Task: estimate the r2SCAN meta-GGA result for Mg₂NbCu₃ in P4/mmm.
Answer: volume 15.0 Å³ per atom

Q: What does PET-MAD-S 1.6 (machine-learned potential) give for Pd2GeSi in P4mm?
A: The bulk modulus B_0 is 127 GPa.

Task: estimate the r2SCAN meta-GGA result for chalcopyrite CuInS2 in I-42d.
Answer: minimum optical phonon frequency ω_min at the Γ point (imaginary modes negative) 71.94 1/cm

Q: What does HSE06 hybrid DFT give for CdSnSSe in P-6m2?
A: The ρ is 5.904 g/cc, the mean nearest-neighbor separation is 2.855 Å, the cell length a is 4.007 Å, the length of lattice vector c is 13.84 Å and the mean bond length between the Sn site and its 6 nearest neighbours is 2.963 Å.

Q: What does HSE06+BSE give for LuNbO₄ (lutetium orthoniobate) in Cmcm (remark: doubtful)?
A: The binding energy E_bind of the lowest momentum-direct exciton is 1.088 eV, the lowest bright exciton energy is 4.867 eV and the refractive index n at 589 nm with electron-hole interaction is 2.003.

Q: What does SevenNet-0 (machine-learned potential) give for Sc₄B₂SbTe in P6̄m2?
A: The volume is 19.7 Å³ per atom.

Task: estimate the optB88-vdW result for Mo4GaC2As in P-6m2.
Answer: density of states within about 0.2 eV of the Fermi energy 0.633 states/eV per atom

Q: What does DFT-LDA give for Ba₂ZrPbO₆ in Fm3̄m?
A: The volume is 14.7 Å³ per atom.

Q: What does HSE06 hybrid DFT give for KClF₆ in R3̄?
A: The theoretical direct gap E_g,dir is 4.488 eV.

Q: What does r2SCAN meta-GGA give for Be₃Zn₅S₈ in P3m1?
A: The directionally averaged hole effective mass (harmonic mean) is 0.584 mₑ.

Task: estimate the r2SCAN meta-GGA result for TaMo₅ in Cmmm (remark: without LO-TO splitting).
Answer: highest Γ-point phonon frequency 276 1/cm

Task: estimate the r2SCAN meta-GGA result for CrCl3 in R-3c.
Answer: theoretical direct gap E_g,dir 1.801 eV
In the lab, CrCl3 (monoclinic layered, C2/m) shows an optical gap of 3.1 eV (optical transmission).

Task: estimate the r2SCAN meta-GGA result for SrZrSi2O7 in C2 (+1% biaxial strain in the (001) plane).
Answer: longest Zr–neighbour distance in the first coordination sphere 2.161 Å and strain perpendicular to the (001) plane -1.046 %

Q: What does HSE06 hybrid DFT give for NiCu₃ in Pmmm (remark: doubtful: it includes the strain energy of another functional's geometry)?
A: The ΔE relative to I4/mmm is 3.24 meV per atom.

Task: estimate the TASK result for V in Im-3m (-0.75% uniaxial strain along [111]) (remark: doubtful: the average over energy may be far from the value at the Fermi level itself, and can even change the other way).
Answer: density of states within about 0.2 eV of the Fermi energy 1.593 states/eV per atom

Q: What does r²SCAN+D3(BJ) give for Sc₂Si₄O₁₁ in P1̄?
A: The minimum optical phonon frequency ω_min at the Γ point (imaginary modes negative) is -135.3 1/cm.

Task: estimate the SOGGA result for ordered Sr₀.₅Ca₀.₅Ge in Amm2.
Answer: density of states within about 0.4 eV of the Fermi energy 0.421 states/eV per atom and E_mix (ref. SrGe and CaGe, both Cmcm) 10.52 meV per atom

Task: estimate the DFT (PBEsol) result for Ca₂PtSe in R3̄m (with the lattice vectors of Ba₂PtSe).
Answer: theoretical direct gap E_g,dir 0.899 eV

Task: estimate the HISS result for CsBiIn₂Br₆ in R3 (remark: without LO-TO splitting).
Answer: highest Γ-point phonon frequency 154 1/cm

Q: What does r2SCAN meta-GGA give for Ba₂TiMnSe₆ in P3̄m1 (remark: not the ground state)?
A: The cell length a is 7.050 Å, the length of lattice vector c is 6.049 Å, the ρ is 5.429 g/cc, the mean nearest-neighbor separation is 2.705 Å, the shortest center-to-vertex distance in the Ti coordination polyhedron is 2.552 Å and the longest Ti–neighbour distance in the first coordination sphere is 2.552 Å.

Task: estimate the DFT (PBEsol) result for LaAlH₆ in Fm3̄m (remark: without LO-TO splitting).
Answer: highest Γ-point phonon frequency 1865 1/cm

Task: estimate the DFT-LDA result for BaRh₂In in R3̄m.
Answer: density of states within about 0.2 eV of the Fermi energy 0.756 states/eV per atom and mean magnitude of the group velocity on the Fermi surface 3.565 10⁵ m/s

Task: estimate the DFT (PBEsol) result for PbSi₅ in C2/m ((001) plane strained biaxially by +2.4%, remaining dimensions unchanged).
Answer: minimum optical phonon frequency ω_min at the Γ point (imaginary modes negative) 38.07 1/cm

Task: estimate the r2SCAN meta-GGA result for Cs₂RbGaF₆ in Fm3̄m (remark: without LO-TO splitting).
Answer: highest Γ-point phonon frequency 532 1/cm